Computed values

TASK gives ScLiTe$_{2}$ (P$\bar{3}$m1) a calculated minimum vertical band gap of 1.918 eV.

r2SCAN+rVV10 predicts that InScS$_{2}$ (P6$_{3}$/mmc) (-4.5% (0001) biaxial strain, out-of-plane dimension fixed) (remark: doubtful) has a calculated minimum vertical band gap of 1.677 eV.

DFT (r2SCAN) predicts that ordered Ga$_{0.75}$Al$_{0.25}$P (P$\bar{4}$m2) (lattice fixed to that of Ga$_{3}$AlAs$_{4}$) has a calculated minimum vertical band gap of 1.642 eV.

hybrid DFT (HSE06) predicts that TaInSe$_{4}$ (P2/c) (remark: doubtful) has a calculated minimum vertical band gap of 0.427 eV.

rVV10 predicts that InSe (C2/m) has a calculated minimum vertical band gap of 0.322 eV. Measurements on InSe (hexagonal layered) find a smallest direct gap of 1.4 eV.

mBJ gives Cu$_{2}$LuLaO$_{2}$S$_{2}$ (P4mm) a calculated minimum vertical band gap of 2.063 eV.

TASK gives PtTiSi (F$\bar{4}$3m) (+3% (110) biaxial strain, out-of-plane dimension fixed) a calculated minimum vertical band gap of 1.969 eV.

HSEsol predicts that TiSiC2 (P-4m2) (-1.5% uniaxial strain along [110]) has a calculated minimum vertical band gap of 1.517 eV.

optB88-vdW gives ordered Mg$_{0.25}$Cd$_{0.75}$S (C2/m) (lattice fixed to that of MgCd$_{3}$Se$_{4}$) a calculated minimum vertical band gap of 0.941 eV.

evGW0@PBEsol gives ordered Sn$_{0.25}$Ge$_{0.75}$S (Pm) (lattice fixed to that of SnGe$_{3}$Se$_{4}$) a calculated minimum vertical band gap of 2.122 eV. In the lab, Sn0.25Ge0.75S (Pnma) shows a smallest direct gap of 1.43 eV (nanostructure, diffuse reflectance).

r2SCAN50 predicts that LiBr$_{2}$ (P$\bar{1}$) has a calculated minimum vertical band gap of 5.761 eV.

HISS+SOC predicts that Rb$_{2}$Ca$_{2}$SbBi (P4mm) has a calculated minimum vertical band gap of 1.599 eV.

B3PW91 gives enargite-type Cu$_{3}$PS$_{4}$ a calculated minimum vertical band gap of 2.705 eV.

DFT (r2SCAN) predicts that orthorhombic perovskite InYO$_{3}$ (+3% (001) biaxial strain, out-of-plane dimension fixed) has a calculated minimum vertical band gap of 3.022 eV.

hybrid DFT (HSE06) predicts that AlSiP (P3m1) (-4.5% biaxial strain parallel to (0001)) has a calculated minimum vertical band gap of 2.755 eV.

hybrid DFT (HSE06) predicts that Li$_{2}$SiS$_{3}$ (Cmc2$_{1}$) has a calculated minimum vertical band gap of 4.358 eV.